First-principles data

Crystal  Symmetry  Case  Method  Result  measured
cobalt(II) chloride  -  sheet, +3.6% in-plane biaxial strain  HSE06  max. atomic spin moment m_s 2.700 Bohr magnetons  -
Ba2LaRuO6  R-3, no. 148  2.5 GPa  PBEsol  max. atomic spin moment m_s 1.879 Bohr magnetons  Ba2LaRuO6 (P-1) at ambient pressure: ordered moment 1.96 μB (powder, for Ru, neutron diffraction)
Sr2TiRuO6  P4/mmm, no. 123  10 GPa  r2SCAN  max. atomic spin moment m_s 1.414 Bohr magnetons  -
SrMn4Ga12  Im-3m, no. 229  -  PBE  max. atomic spin moment m_s 1.080 Bohr magnetons  -
YV5Al7  Imm2, no. 44  -  PBE  max. atomic spin moment m_s 0.000 Bohr magnetons  -
MnTc2VO8  Cmcm  -  r2SCAN  max. atomic spin moment m_s 4.180 Bohr magnetons  -
Fe2Co2PtNi  P4mm, no. 99  ε_biax = +1.2% in the (001) plane  PBE  max. atomic spin moment m_s 2.807 Bohr magnetons; total energy per atom referenced to zero strain 1.717 meV per atom; average in-plane stress (tensile positive) 1.994 GPa  -
CrZr4NbN6  P-3m1  on the lattice of CrTi4NbN6  HSEsol  max. atomic spin moment m_s 2.324 Bohr magnetons  -
Ca2TiMnO6  Fm-3m  on the lattice of Sr2TiMnO6  PBE+U  max. atomic spin moment m_s 2.788 Bohr magnetons  -
NaMnIrO4  P4322, no. 95  -  r2SCAN  max. atomic spin moment m_s 4.200 Bohr magnetons  -
Ag4CrF7  F-43m, no. 216  -  PBE+U  max. atomic spin moment m_s 2.920 Bohr magnetons  -
BaCaFe4O7  Cc, no. 9  -  PBE+U  max. atomic spin moment m_s 4.160 Bohr magnetons  -
Ba3V2P4O18  P-1, no. 2  -  PBE+U  max. atomic spin moment m_s 0.000 Bohr magnetons  -
Dy2IrNi  Fm-3m, no. 225  +0.5% axial strain in the [001] direction  PBEsol  max. atomic spin moment m_s 4.691 Bohr magnetons  -
CuCr2O4  Fd-3m  -  HSEsol  max. atomic spin moment m_s 2.863 Bohr magnetons  CuCr2O4 (Fddd): ordered moment 2.61 μB (for Cr, 2 K, neutron powder diffraction)
Na2MgMn3O8  R-3m, no. 166  -  PW91  max. atomic spin moment m_s 2.793 Bohr magnetons  -
GdAg3B  Pm-3m, no. 221  using the GdRh3B cell parameters  revPBE  max. atomic spin moment m_s 7.372 Bohr magnetons  -
alpha-molybdenum trichloride  C2/m, no. 12  ε_biax = -3.6% in the (001) plane  HSE06@PBE  max. atomic spin moment m_s 1.417 Bohr magnetons  -
LaFe4P12  Im-3, no. 204  -  PBE  max. atomic spin moment m_s 0.000 Bohr magnetons  -
K4MnPtF12  R-3m, no. 166  -  PBE+U  max. atomic spin moment m_s 2.557 Bohr magnetons  -
Mn4SeTe3  P4mm, no. 99  -  rev-vdW-DF2  max. atomic spin moment m_s 3.567 Bohr magnetons  -
HfVO4  P-4m2, no. 115  3 GPa  vdW-DF-C09  max. atomic spin moment m_s 1.028 Bohr magnetons  -
MnVAs2Br2  Pm, no. 6  -  r2SCAN  max. atomic spin moment m_s 3.498 Bohr magnetons  -
BaSr2V2O8  R-3m, no. 166  -  r2SCAN  max. atomic spin moment m_s 0.000 Bohr magnetons  -